Simulation summary

Within r²SCAN+rVV10, CrIrTe₄ (C2/m, no. 12) is found to have a calculated E_gap of 0.00 eV.
Within hybrid DFT (HSE06), a disordered solid solution of Ba₀.₄₉₂Ca₀.₅₀₈O (Fm3̄m, no. 225) is found to have a calculated E_gap of 3.90 eV.
A disordered solid solution of Ca₀.₁₂₅La₀.₈₇₅VO₃ (Pnma, no. 62) was studied in hybrid DFT (HSE06), where its calculated E_gap equals 1.64 eV.
Mn₅(TeO₃)₄Cl₂ (P2₁/c, no. 14) was studied in r²SCAN+U+rVV10, where its calculated E_gap equals 2.85 eV.
BiNi₂BP₂O₁₀ (P2₁/m, no. 11) was studied in r²SCAN+U, where its calculated E_gap equals 4.09 eV.
Within hybrid DFT (HSE06), a disordered solid solution of Ni₀.₆₆₇Mg₀.₃₃₃Ta₂O₆ (P4₂/mnm, no. 136) is found to have a calculated E_gap of 4.43 eV.
A disordered solid solution of WS₀.₇₅Se₁.₂₅ (P6₃/mmc, no. 194) was studied in hybrid DFT (HSE06), where its calculated E_gap equals 1.54 eV.
TlPd₂Se₃ (P3̄m1, no. 164) was studied in DFT (r2SCAN), where its calculated E_gap equals 0.22 eV.
Within hybrid DFT (HSE06), a disordered solid solution of ZrSe₀.₃₃₃S₂.₆₆₇ (P2₁/m, no. 11) is found to have a calculated E_gap of 1.94 eV.
Within hybrid DFT (HSE06), a disordered solid solution of CuAlS₁.₂₅Se₀.₇₅ (I4̄2d, no. 122) is found to have a calculated E_gap of 2.79 eV.
A disordered solid solution of LaV₀.₂₅Cr₀.₇₅O₃ (Pnma, no. 62) was studied in hybrid DFT (HSE06), where its calculated E_gap equals 2.89 eV.
Within r²SCAN+rVV10, GaS (R-3m) is found to have a calculated E_gap of 1.94 eV. In experiments on GaS (3-layer polytype, R-3m), the band gap is 2.55 eV (film, room-temperature photoluminescence).